Computed values

Formula, Space group, System, Theory, Remark, Volume per atom [Å³/atom], lab value
S₄ScSi₄V₂Y, I4mm, -, PET-MAD-S 1.6 (machine-learned potential), -, 16.1, -
B2 CoAl, Pm-3m, -, r²SCAN, -, 11.2, -
HgF2, P42/mnm, -, PET-MAD-S 1.6+D3(BJ) (machine-learned potential), -, 16.6, HgF2 (Fm-3m): volume = 14.17 Å³/atom (diffraction)
Cl₄CsSc, P4₂/nmc, "(001) biaxial strain, ε = -2%", PET-MAD-S 1.6 (machine-learned potential), -, 37.1, -
rutile O₂Sn, -, -, r²SCAN, -, 12.1, volume = 11.91 Å³/atom (diffraction)
CN₂Ti₃, Immm, "(010) biaxial strain, ε = +1.2%", GGA-PBEsol, -, 9.7, -
GaInO₄Zn, R3m, -, BLYP, -, 12.6, -
BeO₂Zn, P3m1, uniaxial strain ε = -1.5% along [1-100], PET-OMAD-S+D3(BJ) (machine-learned potential), -, 9.0, -
beta-H₂NiO₂, -, -, vdW-DF-C09, -, 7.2, "volume = 7.80 Å³/atom (293 K, diffraction)"
F₃FeRb, Pm-3m, -, SevenNet-0 (machine-learned potential), not the ground state, 15.2, -
Al₃As₂GaSb₂, P3m1, -, SevenNet-0 (machine-learned potential), -, 26.9, -
GeMg₆SiSn, Imm2, "(010) biaxial strain, ε = +1.6%", GGA-PBE, -, 23.7, -